DFT results

We ran HSE on the (101) surface of Ba3Hf2S7 (I4/mmm) (ending in half a plane of Ba over S, from the bulk band edges) and found that its ionization potential is 4.95 eV. We ran r²SCAN on the (100) surface of TlEuMo2O8 (P4/nnc) (ending in 2 O over 2 O and TlEuMo2, from the bulk band edges) and found that its ionization potential is 7.49 eV. We ran HSE on GaInCuAgTe4(001) (I-4, tetragonal) (terminated by half a plane of Te over CuIn, from the bulk band edges) and found that its ionization potential is 4.77 eV. When the (001) surface of MgCdGe2As4 (I-4) (ending in half a plane of As over CdGe, from the bulk band edges) is calculated with r2SCAN+rVV10, the ionization potential is 5.25 eV. We ran r²SCAN on the (10-14) surface of ilmenite-type ZnTiO3 (R-3) (ending in O over 2 O, from the bulk band edges) and found that its ionization potential is 7.55 eV. We ran HSE on Zn2MgTe3(010) (Cc, monoclinic) (terminated by MgZnTe2 over ZnTe, from the bulk band edges) and found that its ionization potential is 5.82 eV. We ran r²SCAN on GaBi3O6(130) (Cmc21, orthorhombic) (terminated by O over Bi2O, from the bulk band edges) and found that its ionization potential is 5.57 eV. When NaCl-type CsH(100) (terminated by CsH over CsH, from the bulk band edges) is calculated with r2SCAN+rVV10, the ionization potential is 3.38 eV. When rhombohedral GdOF(0001) (terminated by F over Gd, from the bulk band edges) is calculated with r²SCAN, the ionization potential is 6.65 eV. When MoS2(0001) (P63/mmc, hexagonal) (terminated by S over Mo, from the bulk band edges) is calculated with r2SCAN+rVV10, the ionization potential is 5.73 eV. In the lab, MoS2 (2H monolayer, P63/mmc) shows an ionisation energy of 6.02 eV (monolayer, UPS). We ran r²SCAN on ordered Ga0.25Al1.75O3(10-11) (R-3, rhombohedral) (terminated by 4 O over 4 Al, from the bulk band edges) and found that its ionization potential is 7.29 eV. When ordered Mg0.4Cd0.2Zn0.4Te(001) (I-4m2, tetragonal) (terminated by half a plane of Zn over Te and Cd, from the bulk band edges) is calculated with r2SCAN+rVV10, the ionization potential is 5.48 eV.